## SiGe (P3m1)
GFN1-xTB (tight binding) results
calculated largest spacing between adjacent energy levels near the Fermi level: 0.450 eV
calculated occupied-unoccupied gap: 0.450 eV
expt.: Si0.5Ge0.5 (alloy, amorphous): optical gap = 1.43 eV (film, hydrogenated a-Si,Ge:H, about 50 at.% Ge, magnetron sputtered, Tauc plot)

## aluminum arsenide (No. 119), neutral interstitial Al, -1% biaxial strain in the (001) plane, 32-atom supercell
PBE+D4 results
calculated largest spacing between adjacent energy levels near the Fermi level: 0.284 eV
calculated occupied-unoccupied gap: 0.000 eV
expt.: undoped AlAs (F-43m): band gap = 2.16 eV

## defect chalcopyrite cadmium thioaluminate
PBEsol results
calculated largest spacing between adjacent energy levels near the Fermi level: 2.827 eV
calculated occupied-unoccupied gap: 2.827 eV
expt.: band gap = 3.94 eV (single crystal, 85 K, transmittance and reflectance)

## InGaN₂ (No. 156)
HSE06@PBE results
calculated largest spacing between adjacent energy levels near the Fermi level: 1.485 eV
calculated occupied-unoccupied gap: 1.485 eV
expt.: In0.5Ga0.5N (alloy, wurtzite, P63mc): band gap = 1.75 eV (film, 295 K, optical absorption)